Calculated properties

Task: estimate the r²SCAN-L result for NbIr₃ (Pm3̄m).
Answer: cell volume per atom 15.1 A^3/atom
Measurements on it find a volume of 14.72 Å³/atom (diffraction).